## LuHfPO2 (No. 156)
DD-r2SCANH with spin-orbit coupling results
calculated band gap: 1.66 eV

## Sr3Mg3Pt5TiO18 (No. 149)
hybrid DFT (HSE06) results
calculated band gap: 3.83 eV

## Fr2CsH3 (No. 164)
hybrid DFT (HSE06) results
calculated band gap: 3.32 eV

## InAl4Bi2Sb3 (No. 160)
HSE06+D3 results
calculated band gap: 1.11 eV

## Ba3CeRuO6 (R-3c)
hybrid DFT (HSE06) results
calculated band gap: 1.66 eV

## ordered Cd0.5Zn0.5Se0.5S0.5 (No. 160)
hybrid DFT (HSE06) results
calculated band gap: 1.63 eV
expt.: Cd0.5Zn0.5Se0.5S0.5 (wurtzite, P63mc): band gap = 2.43 eV (film, 300 K, optical transmission)

## La3Ti2Ge2Si2N11 (P42bc)
TASK results
calculated band gap: 3.61 eV

## Cs4B6Bi3Sb8 (No. 196)
hybrid DFT (HSE06) results
calculated band gap: 0.97 eV

## Cs2CdGeTe4 (Fddd)
hybrid DFT (HSE06) results
calculated band gap: 1.54 eV

## Pt2Ag5H4 (P4/mmm)
r2SCAN+D4 results
calculated band gap: 0.00 eV

## AcSbSe3 (P21/c)
r2SCANh results
calculated band gap: 2.18 eV

## Ba4Zr3TeO12 (Im-3m)
hybrid DFT (HSE06) results
calculated band gap: 2.76 eV